crystal & space group & case & theory & remark & result & observed \\
\hline
InBi & P4/nmm & (100) surface, 4.9 Å film & GGA-PBEsol & - & mean distance to the nearest neighbour 3.162 Å; distance between the film's outermost nuclei 2.637 Å; shortest distance between two atoms 3.162 Å & - \\
(001) CaC$_{2}$ surface & I4/mmm, no. 139 & 6.3 Å film & HSE06 hybrid DFT & - & calculated band gap 3.57 eV & - \\
(010) HfPdSi surface & Pnma, no. 62 & 7.8 Å film & GGA-PBE & - & work function 4.33 eV & - \\
TaNbO5 & Cm & (010) surface, 7.7 Å film & vdW-DF-C09 & doubtful: it includes the strain energy of another functional's geometry & surface energy 0.90 J/m² & - \\
SrPdPt & Imma & - & AM05 & doubtful: it includes the strain energy of another functional's geometry & energy of mixing from SrPt2 and SrPd2 in the Fd-3m structure -5.894 meV/atom & - \\
GaAlSb2 & P-4m2 & neutral Sb-on-Al antisite, 32-atom cell & WC & - & net spin moment of the cell 0.000 μB; largest spin moment on one atom 0.000 μB & - \\
(110) CsKSnCl$_{6}$ surface & F-43m, no. 216 & 11.2 Å film & HSE06@PBE & - & calculated smallest direct gap 3.954 eV & - \\
rhombohedral BiFeO3 & R3c & - & GGA-PBEsol & - & largest spin moment on one atom 3.610 μB & ordered moment = 4.11 μB (rhombohedrally distorted perovskite, single crystal, for Fe) \\
(0001) Nb$_{2}$WMo$_{2}$ surface & R-3m, no. 166 & 13.8 Å film & PET-MAD-S 1.6 (machine-learned potential) & - & surface energy 3.23 J/m² & - \\
GeSi7 & R3 & Sb substituting for Ge, 1 in 4 & GFN1-xTB (tight binding) & - & density of states within about 0.4 eV of the Fermi level 0.230 states/eV per atom & - \\
(10-10) hexagonal close-packed Pd surface & - & 9.6 Å film & BLYP & - & work function 4.93 eV & Pd (Fm-3m): work function = 4.97 eV (after 1000 h outgassing at 900 K, photoelectric) \\
NiSi3P4 & I-42m & neutral P interstitial, 32-atom cell, from the pure elements & GGA-PBEsol & - & defect formation energy 2.50 eV & - \\